Simulation summary

| formula | space group | case | method | remark | result | measured |
|---|---|---|---|---|---|---|
| Ba3SrPb2O6 | P-3m1 | - | r2SCAN | - | calculated energy band gap 2.8 eV | - |
| Sn2ScLa2 | No. 71 | - | r2SCAN+D3(BJ)-ATM | - | DOS within ~0.2 eV of EF 0.857 states/eV per atom | - |
| B2 TiNi | - | under an applied pressure of 16 GPa | WC | - | atomic volume 12 A^3/atom | TiNi (P21/m) at ambient pressure: volume = 13.64 Å³/atom (diffraction) |
| AlW2NbC2 | No. 194 | - | PBEsol | doubtful: the average over energy may be far from the value at the Fermi level itself, and can even change the other way | DOS within ~0.4 eV of EF 0.510 states/eV per atom | - |
| Hf2Nb2B3 | C2/m | - | PBEsol+DMFT | - | largest lasting magnetic moment of any d shell in the paramagnetic regime 0.090 μB; largest instantaneous d-shell moment m_inst 1.673 μB; quasiparticle mass enhancement factor m*/mb 1.044 | - |
| GaAlZn2Ag2Te6 | No. 1 | - | r2SCAN | doubtful | hole effective mass (harmonic mean over directions) 0.632 m_e | - |
| CdSn4S4Te | No. 87 | with the lattice vectors of Pb4CdS4Te | r2SCAN | - | average nearest-neighbor distance ⟨dNN⟩ 2.638 Å; mean distance between the tin site and the 6 closest atoms 3.061 Å | - |
| krypton | No. 225 | - | r2SCAN+D3(BJ) | - | atomic volume 46 A^3/atom | - |
| Ca5Pt2Sn | I4/mcm | on the lattice of Sr5Pt2Sn | r2SCAN | - | DOS within ~0.4 eV of EF 0.487 states/eV per atom; shear modulus (VRH average) 12.92 GPa; Hill-averaged Young's modulus 31.34 GPa; C11 34.51 GPa; C12 16.90 GPa; C13 7.81 GPa | - |
| GeBi4STe6 | No. 164 | - | r2SCAN+rVV10 | - | lattice parameter a 4.306 Å; c lattice constant 24.12 Å; crystallographic density Dx 7.316 g/cm^3; average nearest-neighbor distance ⟨dNN⟩ 3.024 Å | - |
| AlCo3WMo2Ge2 | No. 6 | - | PBEsol | - | DOS within ~0.2 eV of EF 1.112 states/eV per atom | - |
| Sn3Ni2 | No. 164 | with the lattice vectors of Ni2In3 | PBEsol | - | calculated energy band gap 0.0 eV | - |